Computed values

* LuTiAl2O6 [P4/mmm], at 2.5 GPa: MACE-MPA-0 (machine-learned potential) V/N 9.7 Å3/atom
* PtNi6 [R-3m], spins ferromagnetic: PBE V/N 11.8 Å3/atom
* Ni2Fe3 [C2/m], -2.25% uniaxial strain parallel to [001]: PET-OMat-S (machine-learned potential) V/N 11.2 Å3/atom
* AuLiSb [P4/nmm]: PBEsol V/N 21.8 Å3/atom
* Zr2ZnCaO6 [P4/mmm]: rigid-ion Morse (force field) V/N 14.0 Å3/atom
* Al3YN4 [P3m1]: r²SCAN V/N 12.2 Å3/atom
* NiSi [P4/mmm]: LDA V/N 10.7 Å3/atom [measured: NiSi (Pnma): volume = 12.15 Å³/atom (diffraction)]
* rhombohedral CsGeBr3 [R3m], +2% isotropic strain within the (0001) plane: PBE V/N 39.5 Å3/atom
* tetragonal HfO2, -2.4% isotropic strain within the (001) plane: MACE-MPA-0 (machine-learned potential) V/N 10.8 Å3/atom [measured: unstrained HfO2 (P21/c): volume = 11.53 Å³/atom (diffraction)]
* Cu2YLaSb4 [P4mm], -2.4% isotropic strain within the (110) plane: SevenNet-l3i5 (machine-learned potential) V/N 23.5 Å3/atom
* TiCo6SiGe5 [P6mm], +1.5% uniaxial strain parallel to [0001]: PBEsol V/N 12.4 Å3/atom
* AlB3N4 [P-4m2], +1.5% biaxial strain in the (110) plane: SCAN V/N 7.0 Å3/atom
* AlGaAs2 [P3m1]: PBE+D3 V/N 23.2 Å3/atom
* Al6O [R-3m]: r²SCAN V/N 21.5 Å3/atom
* MgCdCl4 [I-4]: PBEsol V/N 29.2 Å3/atom
* Sn2Si4C5Ge [P3m1], +1% isotropic strain within the (0001) plane: rev-vdW-DF2 V/N 14.2 Å3/atom
* In2SiGeO7 [Cm]: MACE-MPA-0 (machine-learned potential) V/N 12.9 Å3/atom
* In2Ga3AlAs6 [P3m1]: PBEsol V/N 24.5 Å3/atom
* B1 CsBr: r²SCAN V/N 49.0 Å3/atom
* wurtzite CuCl [P63mc], -1.6% uniaxial strain along [1-100]: PET-OMAD-S+D3(BJ) (machine-learned potential) V/N 17.8 Å3/atom [measured: unstrained CuCl (P63mc): volume = 21.25 Å³/atom (diffraction)]
* SnGeSTe [R3m]: PBEsol V/N 25.1 Å3/atom
* Ga5InPAs5 [Cm]: PBE+D3(BJ) V/N 23.7 Å3/atom
* ZnMg [P-6m2]: PBEsol V/N 17.4 Å3/atom
* Pd2PtCoSi4 [Pm]: BLYP V/N 15.3 Å3/atom